C3H13CaO11P (P21): calculated and measured properties

Volume. Calculations give 8.99 Å³/atom with r2SCAN+rVV10. Measurements give 9.31 Å³/atom (85 K, diffraction).